Calculated properties

With HSE06@PBE, we obtain for hexagonal La2O2S in P-3m1 (+2.4% biaxial strain in the (11-20) plane, other dimensions held) a calculated min. direct gap of 4.620 eV.
Calculations on ScLiTe₄ in P2₁/c (+0.75% shear, axes [010] and [001]) with MACE-MPA-0+D3(BJ) (machine-learned potential) yield a total energy per atom referenced to zero strain of 0.073 meV per atom and a stress in shear of 0.114 GPa.
Experiment gives unstrained ZnO (P63mc) a highest zone-centre phonon of 551.7 cm⁻¹ (single crystal, 10 K, inelastic neutron scattering). With WC, we obtain for B3 ZnO ((110) in-plane biaxial strain of -4.5%) (remark: without LO-TO splitting) an ω_max(Γ) of 437 cm^-1.
Calculations on Ti₃SrBa₂O₉ in Cmmm with PET-MAD-S 1.6 (machine-learned potential) yield a volume of 12.5 Å³ per atom.
Calculations on VScAs₂I₂ in Cm with PBE+D3(BJ) yield a mean density of states in a window of roughly ±0.2 eV centred on E_F of 0.316 states/eV per atom, a spin polarisation near the Fermi level of 54.42 % and a maximum local spin moment of 1.527 μB.
With r2SCAN+rVV10, we obtain for GeSSe in Imma (remark: doubtful: it includes the strain energy of another functional's geometry) an E_form of -0.23 eV atom⁻¹.
Calculations on V₂Cd₄O₇ in Cmce with r²SCAN yield a magnetic moment of 0.00 μB per atom.
With PBE+U, we obtain for VBr₂ in P3̄m1 (remark: not the ground state) a magnetic moment of 1.00 μB per atom.
Calculations on ordered Hf₀.₅Zr₀.₅SeTe in P2/m (+2.4% [001] uniaxial strain) with LDA yield a mean density of states in a window of roughly ±0.2 eV centred on E_F of 0.151 states/eV per atom.
Calculations on ZnGaAlSe4 in I-4 with PBEsol yield a harmonic average of the effective mass of holes over crystal directions of 0.335 mₑ, a polycrystalline shear modulus in the Voigt-Reuss-Hill approximation of 25.80 GPa, a VRH Young's modulus of 64.34 GPa, a C11 of 61.68 GPa and a C12 of 29.33 GPa.
Calculations on Ti₂CN in R3̄m with PBE yield a mean density of states in a window of roughly ±0.2 eV centred on E_F of 0.323 states/eV per atom and a ⟨v_F⟩ of 6.125 10⁵ m/s.
With LDA, we obtain for MnCdSe₂ in Pm ((100) in-plane biaxial strain of +3%) a magnetic moment of 0.00 μB per atom.